First-principles data

| Compound | Space group | Case | Theory | Remark | Result | experimental value |
|---|---|---|---|---|---|---|
| MnBe₂P₂ | P4₂/nmc | - | r2SCAN+rVV10 | - | calculated density 2.97 g/cm^3; ΔE vs. competing phases 34 meV/atom; cohesive energy of the solid 4.05 eV/atom | - |
| RbAlW2O8 | P-1 | - | r2SCAN meta-GGA | - | E_form -2.57 eV/atom | - |
| BaF2 | P63/mmc | - | r2SCAN meta-GGA | - | ε_elec from r2SCAN 2.59 | BaF2 (Fm-3m): electronic permittivity 2.1 |
| Ac₂MgSb₄ | I4̄m2 | - | r2SCAN+rVV10 | - | E_form -0.96 eV/atom | - |
| Ba₃Nb₅O₁₀ | I4mm | - | r2SCAN meta-GGA | - | cell volume per atom 14.3 A^3/atom | - |
| UB2 | P6/mmm | - | DFT (PBE) | - | E_form -0.59 eV/atom | formation enthalpy -161.6 kJ/mol, or -0.5583 eV/atom (298 K) |
| Cu₂MgO₄ | I4₁/a | element: Li | r2SCAN meta-GGA | - | average binding energy Eb of Li in the voids of the host lattice 2.72 eV/atom; average Li intercalation voltage 2.72 V; volumetric swelling on lithium uptake 12.7 %; number of Li atoms inserted per formula unit 1; energy of the Li-filled structure relative to competing phases 98 meV/atom | - |
| UMn2Ge2 | I4/mmm | - | DFT (PBE) | - | E_form -0.19 eV/atom | - |
| V(HF₂)F₂ | C2/c | - | r2SCAN meta-GGA | - | magnetization M 0.33 Bohr magnetons per atom | - |
| SrGeOS₂ | P2₁2₁2₁ | - | r2SCAN meta-GGA | - | E_form -1.73 eV/atom | - |
| K₂AgCrCl₆ | P3̄m1 | - | r2SCAN+U | - | theoretical Eg^dir 2.10 eV | - |
| MnSbF₈ | C2 | - | HSE06 hybrid DFT | - | magnetization M 0.00 Bohr magnetons per atom | - |
| LiMn₂O₄ (lithium manganese oxide) | P2/m | - | r2SCAN+U | - | E_form -2.00 eV/atom | LiMn2O4 (Fd-3m): formation enthalpy -1381 kJ/mol, or -2.044 eV/atom (298 K) |
| H₂IClO₅ | Cm | - | r2SCAN+D4 | - | E_form -0.25 eV/atom | - |
| Zr4N3 | R-3m | - | r2SCAN meta-GGA | - | magnetization M 0.00 Bohr magnetons per atom | - |
| LiZnVF₇ | P1̄ | - | r2SCAN+U | - | calculated density 3.82 g/cm^3; ΔE vs. competing phases 32 meV/atom | - |
| LuYCl6 | C2 | - | r2SCAN0 | - | magnetization M 0.00 Bohr magnetons per atom | - |
| CrP₂ (chromium diphosphide) | Pnnm | - | r2SCAN+rVV10 | - | theoretical bandgap energy 0.26 eV | - |
| CsRb₂F₆ | C2/m | - | PBE0 | - | cell volume per atom 21.6 A^3/atom | - |
| FeRe₃O₁₂ | Fd3̄ | - | r2SCAN+U | the magnetic order is undecided | max. atomic moment 4.05 μB; magnetization 0.16 T | - |
| Si2I5 | P-1 | - | r2SCAN+D4 | - | E_form -0.23 eV/atom | - |
| TaSiICl₇ | Pm | - | r2SCAN+rVV10 | - | cell volume per atom 28.4 A^3/atom | - |
| Hg₂TeO₃ (mercury(I) tellurite) | Pma2 | - | r2SCAN+rVV10 | - | E_form -0.69 eV/atom | - |
| Rb₂CoCl₆ | Fm3̄m | - | r2SCAN+U | the magnetic order is undecided | max. atomic moment 0.13 μB; magnetization 0.05 T; unsigned degree of spin polarisation at EF 81 %; min(E_non-FM) − EFM 2 meV per magnetic atom | - |
| Pb3(PF6)F5 | C2/m | - | HSE06 hybrid DFT | - | theoretical Eg^dir 6.01 eV | - |
| Mg₂VO₃ | C2/m | - | r2SCAN+U | - | E_form -2.74 eV/atom | - |
| YH₂Cl | Cmcm | - | G0W0 from r2SCAN | - | offset of the lowest direct bandgap above the fundamental bandgap in one-shot GW before excitonic corrections 0.00 eV | - |
| ZnAl2SnN4 | I-4 | - | r2SCANh | - | theoretical bandgap energy 2.97 eV | - |
| Os₂OCl₈ | P1̄ | - | r2SCAN+rVV10 | - | magnetization M 0.00 Bohr magnetons per atom | - |
| Tl₆UO₁₂ | R3̄ | - | r2SCAN meta-GGA | - | E_form -1.29 eV/atom | - |
| Cs₃FeSe₃ | C2/m | - | r2SCAN+rVV10 | - | cell volume per atom 37.0 A^3/atom | - |
| Sc3IrC4 | C2/m | - | r2SCAN meta-GGA | - | magnetization M 0.00 Bohr magnetons per atom | - |